DFT results

Task: estimate the HSE06 hybrid DFT result for Ag4LiF5 [No. 87] (remark: doubtful: this method may have relaxed the cell to another structure than the given one).
Answer: computed smallest direct gap 2.273 eV

Task: estimate the MN15 result for ZnAg2GeS3Te [No. 8].
Answer: computed smallest direct gap 2.769 eV

Task: estimate the TM result for KP3 [No. 140].
Answer: computed smallest direct gap 1.181 eV

Q: What does GW (G0W0@HSE06) give for ordered CsCdBr0.5Cl2.5 [No. 8] (using the Cs2Pb2BrCl5 cell parameters)?
A: The computed smallest direct gap is 5.271 eV.

Q: What does HISS+SOC give for NbSbP2O10 [No. 99] (-1.6% equibiaxial strain in (001))?
A: The computed smallest direct gap is 4.873 eV.

Task: estimate the HSE06+D3 result for α-tetrafluoromethane [No. 15] (under 4 GPa).
Answer: computed smallest direct gap 12.65 eV

Q: What does HSE06 hybrid DFT give for Cd2BeO3 [No. 44] (-2.4% (001) biaxial strain, out-of-plane dimension fixed)?
A: The computed smallest direct gap is 2.011 eV, the energy relative to the unstrained cell is 12.44 meV/atom and the mean in-plane stress, positive in tension is -7.077 GPa.

Task: estimate the GW (G0W0@HSE06) result for CuLa2LiO2S2 [No. 115] (-0.8% equibiaxial strain in (100)).
Answer: computed smallest direct gap 3.504 eV

Task: estimate the evGW@r²SCAN result for Rb2AgCuTe2 [P-6m2].
Answer: computed smallest direct gap 1.467 eV

Task: estimate the optB88-vdW result for ScBiSe3 [P21/m].
Answer: computed smallest direct gap 1.009 eV

Q: What does SCAN give for ordered KNa0.5Li0.5ZnS2 [No. 21]?
A: The computed smallest direct gap is 2.671 eV.

Task: estimate the HISS+SOC result for BaSrPb4Te6 [C2/m] (-3.6% uniaxial strain along [010]) (remark: doubtful: the step to a band edge, which was taken from another method's bands, may not hold here).
Answer: computed smallest direct gap 1.167 eV

Q: What does MVS give for Zr3PbO8 [P-43m]?
A: The computed smallest direct gap is 3.525 eV.

Q: What does SOGGA11-X give for KIrS2 [R3m] (+3% uniaxial strain along [0001], other dimensions held)?
A: The computed smallest direct gap is 4.459 eV, the energy relative to the unstrained cell is 5.759 meV/atom and the uniaxial stress, positive in tension is 3.027 GPa.

When Cu2ZnGeSe4 (I-4) is measured, the band gap is 1.38 eV (powder, diffuse reflectance).
Q: What does HLE17 give for Cu2ZnGeSe4 (CZGSe) [No. 82]?
A: The computed smallest direct gap is 0.554 eV.

Q: What does HISS give for Ga2InBP4 [No. 6]?
A: The computed smallest direct gap is 1.578 eV.

Task: estimate the HSE06 hybrid DFT result for BeCdSi2As4 [I-4] (-2.25% uniaxial strain along [001]).
Answer: computed smallest direct gap 1.818 eV, energy relative to the unstrained cell 2.850 meV/atom and uniaxial stress, positive in tension -1.853 GPa

Q: What does r2SCAN meta-GGA give for ZnAg2SiS2Te2 [No. 5]?
A: The computed smallest direct gap is 1.137 eV.

Q: What does r2SCAN meta-GGA give for LuInRb2S4 [No. 10]?
A: The computed smallest direct gap is 2.035 eV.

Q: What does M06-HF give for Pb3O4 (lead(II,IV) oxide) [No. 14]?
A: The computed smallest direct gap is 8.679 eV.

Q: What does evGW0@PBEsol give for AlAuS2 [No. 15] (-1.5% equibiaxial strain in (001))?
A: The computed smallest direct gap is 1.871 eV.

Q: What does HSE06 hybrid DFT give for ordered AgBSe0.5Te1.5 [No. 5] (+3% equibiaxial strain in (001))?
A: The computed smallest direct gap is 1.779 eV.

Task: estimate the evGW0@r²SCAN result for PbCaSr2Te4 [No. 10] ([001] axis strained by +1.5%, remaining dimensions unchanged).
Answer: computed smallest direct gap 3.135 eV

Q: What does r²SCAN+D3(BJ) give for BiScO3 (bismuth scandate) [No. 148]?
A: The computed smallest direct gap is 2.750 eV.

Q: What does HSE06@PBE give for TlRbO2 [No. 166]?
A: The computed smallest direct gap is 2.178 eV.

Task: estimate the HISS result for Al5In2As6P [No. 160].
Answer: computed smallest direct gap 2.179 eV

Experimentally, BaTeO3 (P21/m) has a smallest direct gap of 3.8 eV (powder, diffuse reflectance).
Task: estimate the MGGAC result for BaTeO3 (barium tellurite) [No. 11].
Answer: computed smallest direct gap 3.347 eV

Task: estimate the vdW-DF-cx result for PdV2SrSe8 [No. 147].
Answer: computed smallest direct gap 0.371 eV

Q: What does LAK give for SnCdCu2Se3Te [No. 8] (-0.5% equibiaxial strain in (010))?
A: The computed smallest direct gap is 0.217 eV.

Task: estimate the HLE16 result for Cu2GeSSe2 [No. 36].
Answer: computed smallest direct gap 0.597 eV

Task: estimate the MS1 result for ZnN6 [C2] (-2.4% biaxial strain in the (001) plane).
Answer: computed smallest direct gap 3.787 eV

Q: What does OFR2 give for Y4Se3O4 [No. 38] (remark: doubtful: the k-mesh, or the interpolation on it, may be too coarse)?
A: The computed smallest direct gap is 1.187 eV.